Compound & Symmetry & Case & Method & Remark & Result & observed \\
\hline
Bi2SbS3 & P-3m1 & at 0.5 GPa & PET-OMat-S (machine-learned potential) & - & V/N 24 Å^3/atom & - \\
In2GeSiO7 & Cm & +1.2% (001) biaxial strain & GGA-PBEsol & doubtful & hole conductivity effective mass (directional harmonic mean) 1.587 m_e & - \\
LiNbO2 & P63/mmc & -0.5% biaxial strain in the (11-20) plane & GW (G0W0@PBE) & - & computed Eg 2.4 eV & - \\
delta3-MoN & - & +1.5% (0001) biaxial strain & PET-OMat-S (machine-learned potential) & - & V/N 10 Å^3/atom & unstrained MoN (P63mc): volume 10.01 Å³/atom (diffraction) \\
Sn5ZnO6 & Pm & - & MACE-MPA-0 (machine-learned potential) & doubtful: it includes the strain energy of another functional's geometry & E_form -1.3 eV atom⁻¹ & - \\
GeBi2Te4 & R3m & - & r2SCAN meta-GGA & doubtful: it includes the strain energy of another functional's geometry & E_form -0.2 eV atom⁻¹ & GeBi2Te4 (R-3m): formation enthalpy -149.8 kJ/mol (298 K, EMF) \\
antifluorite Mg2Ge & Fm-3m & - & GGA-PBEsol & - & longitudinal wave velocity of the polycrystalline aggregate 5.937 km s⁻¹; polycrystalline shear wave velocity 3.698 km s⁻¹; ΘD (elastic) 436.2 K & Debye temperature 363 K \\
ordered Ge0.2Si0.8 & R-3m & - & HSE06 hybrid DFT & - & computed Eg^dir 1.939 eV & - \\
rock-salt LiCl & - & - & WC & - & computed Eg 6.2 eV & band gap 9.5 eV (approximate, exciton absorption not clearly separated, optical absorption) \\
2H-SiC & P6_3mc & - & GGA-PBEsol & - & lowest Γ-point phonon frequency excluding acoustic modes (imaginary reported as negative) 252.1 cm-1 & - \\
CaIrO3-type MgGeO3 & - & - & optB88-vdW & - & computed Eg 2.1 eV & MgGeO3 (Pbca): optical gap 5.68 eV (polycrystal, 295 K, diffuse reflectance) \\
Zr2Nb3C2N3 & I4mm & under biaxial strain of +3% in the (100) plane, other dimensions fixed & RPBE & - & N(E) within ~0.2 eV of EF 0.392 states/eV per atom & - \\
MgCd2ZnS4 & P3m1 & P3m1 order with 30% unlike pairs & GGA-PBE & doubtful: it includes the strain energy of another functional's geometry & energy relative to the P3m1 ordering with 40% unlike pairs 0.321 meV atom⁻¹ & - \\
HfSi2 & Immm & - & GGA-PBEsol & - & V/N 16 Å^3/atom & HfSi2 (Cmcm): volume 16.23 Å³/atom (diffraction) \\
HfTaFe4 & P6_3mc & - & GGA-PBE & - & N(E) within ~0.4 eV of EF 1.090 states/eV per atom; spin polarization ratio near the Fermi energy -9.62 %; max. atomic spin moment ms 1.688 Bohr magnetons & - \\
cubic perovskite KMgF3 & - & - & GGA-PBE & - & static εr 7 & static permittivity 5.98 \\
beta-NaS & - & under biaxial strain of +3% in the (11-20) plane, other dimensions fixed & PBE+D3 & - & effective mass of electrons 0.46 m_e & - \\
MgZn2 & Fd-3m & lattice fixed to that of MgCu2 & SevenNet-0 (machine-learned potential) & without LO-TO splitting & maximum zone-center phonon frequency (no LO-TO splitting) 387 cm-1 & - \\
Nb2TiCrN4 & P2/m & - & GGA-PBE & - & computed Eg 0.0 eV & - \\
ordered Ta0.5Nb0.5WSe4 & Pmm2 & -1.2% (010) biaxial strain & r2SCAN+D3(BJ) & - & N(E) within ~0.4 eV of EF 0.337 states/eV per atom; E_strain 4.602 meV atom⁻¹; average in-plane stress (tensile positive) -2.819 GPa & - \\
CdZnS2 & P3m1 & -3% biaxial strain in the (0001) plane & r2SCAN meta-GGA & without LO-TO splitting & maximum zone-center phonon frequency (no LO-TO splitting) 355 cm-1 & - \\
ordered Hf0.8Zr0.2N & R-3m & +1% (010) biaxial strain & PET-OMAD-S (machine-learned potential) & - & V/N 12 Å^3/atom & - \\
Pd2Ni5 & C2/m & FM state & DFT-LDA & - & magnetization M 0.6 μB per atom & - \\
ordered In0.5Ga0.5P0.25As0.5Sb0.25 & Pmm2 & +1.6% [001] uniaxial strain & GGA-PBEsol & - & E_strain 1.169 meV atom⁻¹; uniaxial stress σ (positive in tension) 0.938 GPa & - \\
MgSn5O6 & P4mm & - & DFT-LDA & - & hole conductivity effective mass (directional harmonic mean) 1.389 m_e & - \\
Sc4GeAlC2 & P-6m2 & +3% uniaxial strain along [0001] & GGA-PBE & - & mean transverse normal strain -0.421 % & - \\
MoReSe4 & - & nanosheet, +1.5% equibiaxial in-plane strain & r2SCAN meta-GGA & - & N(E) within ~0.2 eV of EF 0.463 states/eV per atom & - \\
HfCr3N4 & Pm-3m & - & MACE-MPA-0 (machine-learned potential) & not the ground state & V/N 10 Å^3/atom & - \\
Li6SbBi & P-6m2 & - & GGA-PBE & - & E_form -0.6 eV atom⁻¹ & - \\
ordered Mo0.25W0.75 & Fm-3m & +1% (001) biaxial strain & PET-MAD-S 1.6 (machine-learned potential) & - & E_strain 4.038 meV atom⁻¹; average in-plane stress (tensile positive) 4.093 GPa & - \\
ordered W0.5Mo0.5IrCo2 & Amm2 & +3.6% [001]/[100] shear strain & r2SCAN meta-GGA & - & N(E) within ~0.2 eV of EF 0.476 states/eV per atom; spin polarization ratio near the Fermi energy 5.93 %; max. atomic spin moment ms 1.201 Bohr magnetons & - \\
hexagonal Li3Sb & - & - & GGA-PBE & - & V/N 20 Å^3/atom & volume 19.88 Å³/atom (diffraction) \\